First-principles data

GGA-PBEsol predicts that CuNi3Fe2 in P4/mmm (+1.5% biaxial strain in (110), no Poisson relaxation) has a magnetic moment of 1.12 μB/atom.
HSE gives PdNiF6 in R-3 (spins up-down-up-down) a magnetic moment of 0.00 μB/atom. Experimentally, PdNiF6 (LiSbF6 type, R-3) has a saturation moment per atom of 0.177 μB (4.2 K, magnetization vs 1/H).
GGA-PBEsol gives CuNiRh4 in P3m1 a magnetic moment of 0.25 μB/atom.
OFR2 gives Pd2Fe in Pnma a magnetic moment of 1.28 μB/atom.
HSE gives Mo2Y2O7 in Fd-3m (-1% biaxial strain parallel to (001)) a magnetic moment of 0.36 μB/atom.
TASK predicts that MnBeSe2 in I-42d has a magnetic moment of 0.00 μB/atom.
r²SCAN predicts that Ga5Mn2 in P4/mbm (-1.5% biaxial strain parallel to (001)) has a magnetic moment of 0.72 μB/atom. Measurements on unstrained Ga5Mn2 (P4/mbm) find a saturation moment per atom of 0.3871 μB (magnetisation measurement).
GGA-PBEsol gives FeCuGa2 in P4/mmm (+2.4% uniaxial strain along [001], other dimensions held) a magnetic moment of 0.41 μB/atom.
r2SCAN+D3(BJ) gives 1T-vanadium ditelluride in P-3m1 (FM spin arrangement) a magnetic moment of 0.43 μB/atom.
rVV10 predicts that VNbS2Se2 in P-3m1 has a magnetic moment of 0.14 μB/atom.
r²SCAN predicts that Ni3PtFe2Mn2 in I4mm (remark: doubtful: it relaxed to a cell whose proportions differ from the given one's by over 8%) has a magnetic moment of 2.02 μB/atom.
HSE12 predicts that Re6Fe7 in R-3m has a magnetic moment of 1.68 μB/atom.
r²SCAN gives Mn6S3SeTe2 in Cm a magnetic moment of 2.50 μB/atom.
r2SCAN-L predicts that A15 iron has a magnetic moment of 2.52 μB/atom. Measurements on Fe (bcc, Im-3m) find a saturation moment per atom of 2.219 μB.
HSE predicts that Sn2ZnRh4Fe in P4/mmm (remark: not the ground state) has a magnetic moment of 0.53 μB/atom.
MVS predicts that C10H24Cu2N4O8 in P-1 (external pressure of 2 GPa) (remark: not the ground state) has a magnetic moment of 0.00 μB/atom.
HSE predicts that HfZr3Co4Pt4In4 in P-43m (spins up-up-down-down) has a magnetic moment of 0.00 μB/atom.
optB86b-vdW predicts that MoCo6Nb in P4/mmm has a magnetic moment of 0.40 μB/atom.
LDA gives FeMnS2 in P-4m2 a magnetic moment of 0.12 μB/atom.
HSE predicts that NiPt2Rh3 in P3m1 (remark: not the ground state) has a magnetic moment of 1.05 μB/atom.
MS-B86bl predicts that GdNbO4 in C2/c has a magnetic moment of 1.17 μB/atom.
PBEsol+SOC gives Fe5Si in P-62m (+1% biaxial strain parallel to (0001)) a magnetic moment of 0.72 μB/atom.
LDA gives CrMn2 in Fd-3m (on the lattice of WMn2) a magnetic moment of 0.00 μB/atom.
GGA-PBEsol predicts that CuSr2Sb2O8 in C2/m (same cell size and shape as Sr2CuP2O8) (remark: doubtful: two programs disagree under PBEsol) has a magnetic moment of 0.08 μB/atom.